## NiPtSi (P-62m, no. 189)
r2SCAN results
mean atomic volume: 12.6 Å3/atom

## KGaSb2 (P4_2/mnm, no. 136)
r²SCAN+rVV10 results
mean atomic volume: 32.8 Å3/atom
lab value: KGaSb2 (Cmce): volume 31.97 Å³/atom (diffraction)

## Zn6Si5O16 (I-43m)
r2SCAN results
mean atomic volume: 13.0 Å3/atom

## Ga2SiO5 (Pnnm, no. 58)
HSE06 results
mean atomic volume: 11.4 Å3/atom

## Zr6Pd16In7 (Fm-3m, no. 225)
r2SCAN results
mean atomic volume: 18.1 Å3/atom

## V7Si16 (F222)
r2SCAN results
mean atomic volume: 12.9 Å3/atom

## ZrCl4 (P2/c, no. 13)
r²SCAN+rVV10 results
mean atomic volume: 27.2 Å3/atom
lab value: volume 27.82 Å³/atom (diffraction)

## In3Te2 (P-3m1, no. 164), NM calculation
r²SCAN+rVV10 results
mean atomic volume: 31.9 Å3/atom

## Fe3Ni20B6 (Fm-3m, no. 225)
r2SCAN results
mean atomic volume: 9.6 Å3/atom

## Tl2Mg12Cd4InAlSe18 (Pm)
r2SCAN results
mean atomic volume: 27.3 Å3/atom

## Mg13Cd7Zn14SiSe35 (P1)
HSEsol results
mean atomic volume: 24.8 Å3/atom

## Pd4SiSb7 (R3)
r2SCAN results
mean atomic volume: 22.4 Å3/atom

## TaAsO4 (Pca2_1, no. 29)
r2SCAN results
mean atomic volume: 14.8 Å3/atom

## RbSr2La2BiCu3O10 (P-1, no. 2)
r2SCAN results
mean atomic volume: 15.2 Å3/atom

## epsilon-InSe
rev-vdW-DF2 results
mean atomic volume: 29.8 Å3/atom

## Li2Mg3ZrO6 (Fddd, no. 70)
HSE06 results
mean atomic volume: 9.7 Å3/atom